{"formula": "tetragonal Ga2AlP3", "sg": "I-4m2", "case": "+3% biaxial strain in the (001) plane", "xc": "mBJ", "hole mass (harmonic mean over directions) [m_e]": 0.331}
{"formula": "monoclinic VNb3Ti2N6", "sg": "Cm", "xc": "PBE", "volume [Å³ per atom]": 10.1}
{"formula": "cubic ordered Sc0.25Al0.75N", "sg": "Pm-3m", "case": "+3% uniaxial strain along [110]", "xc": "PET-MAD-S 1.6 (machine-learned potential)", "energy relative to the unstrained cell [meV/atom]": 11.80, "uniaxial stress, positive in tension [GPa]": 13.44}
{"formula": "monoclinic ordered AlP0.375As0.625", "sg": "Pm", "case": "-3.6% uniaxial strain along [001]", "xc": "MS2", "mean electron mass [electron masses]": 0.32}
{"formula": "monoclinic Sn2TiSe6", "sg": "C2/m", "xc": "PBE+D3(BJ)", "shortest distance from Ti to its first shell of neighbours [Å]": 2.584, "longest distance from Ti to its first shell of neighbours [Å]": 2.587}
{"formula": "Cu2InAlTe4", "sg": "I-4", "xc": "PBEsol", "mean electron mass [electron masses]": 0.06}
{"formula": "hexagonal CaNa4CS", "sg": "P-6m2", "case": "+4.5% shear strain between [11-20] and [0001]", "xc": "CHGNet 0.3.0 (machine-learned potential)", "remark": "doubtful: it relaxed to a cell whose proportions differ from the given one's by over 8%", "energy relative to the unstrained cell [meV/atom]": 1.860, "shear stress [GPa]": 0.541}
{"formula": "tetragonal Ni3RuSi8", "sg": "P4/mmm", "xc": "MACE-MPA-0 (machine-learned potential)", "volume [Å³ per atom]": 13.9}
{"formula": "NdLaTe6", "case": "sheet", "xc": "r²SCAN+D3(BJ)", "remark": "doubtful", "density of states within about 0.2 eV of the Fermi level [states/eV per atom]": 0.222, "spin polarisation near the Fermi level [%]": 16.03}
{"formula": "cubic FeRu", "sg": "Pm-3m", "xc": "WC", "volume [Å³ per atom]": 12.5}
{"formula": "Ba4Ti2PtO10", "sg": "Cmce", "case": "+2% uniaxial strain along [010]", "expt.": "unstrained Ba4Ti2PtO10 (Cmce): volume = 14.81 Å³/atom (diffraction)", "xc": "PBEsol", "volume [Å³ per atom]": 14.7}
{"formula": "CaSc2Si2O8", "sg": "P-3c1", "xc": "vdW-DF-cx", "remark": "doubtful", "hole mass (harmonic mean over directions) [m_e]": 3.640}